PET-OMat-S (machine-learned potential) run on tetragonal La2CoGa8 (#123), uniaxial strain ∥ [100]: +2% finished: volume = 20.4 Å³/atom
HSE run on CaTiO3 (I4/m), on the lattice of PbTiO3 finished: calculated band gap = 4.33 eV; vs lab value: unstrained CaTiO3 (Pnma): band gap 3.3 eV (powder, diffuse reflectance)